BeS2Zn (Cm) / r2SCAN / bulk modulus: 87 GPa
Ba2CaAu3Bi4 (P-4m2) / r²SCAN+rVV10 / bulk modulus: 53 GPa
Ga2ZnZr (P4/mmm) / r2SCAN / bulk modulus: 112 GPa
PdPtZr (Cmcm) / r2SCAN / bulk modulus: 184 GPa
ordered ScMg0.5Zn1.5 (P-3m1) / r2SCAN / bulk modulus: 76 GPa
CSc2TiZn (P4/mmm) / r2SCAN / bulk modulus: 116 GPa
BaH9Re (Cmcm) / r2SCAN / bulk modulus: 33 GPa; vs measured: BaH9Re (P63/mmc): bulk modulus 23.9 GPa (powder, X-ray diffraction in a diamond anvil cell to 33 GPa)
Mg2Cu2In (P4/mbm) / r2SCAN / bulk modulus: 71 GPa
Cl5Cs3Cu (Ibam) / r²SCAN+rVV10 / bulk modulus: 15 GPa
NiSb3Ti5 (P6_3/mcm) / r2SCAN / bulk modulus: 129 GPa
Ir2InGa (P4/mmm) / r2SCAN / bulk modulus: 218 GPa
CaMg2Cu2Ge2 (R-3m) / r2SCAN / bulk modulus: 66 GPa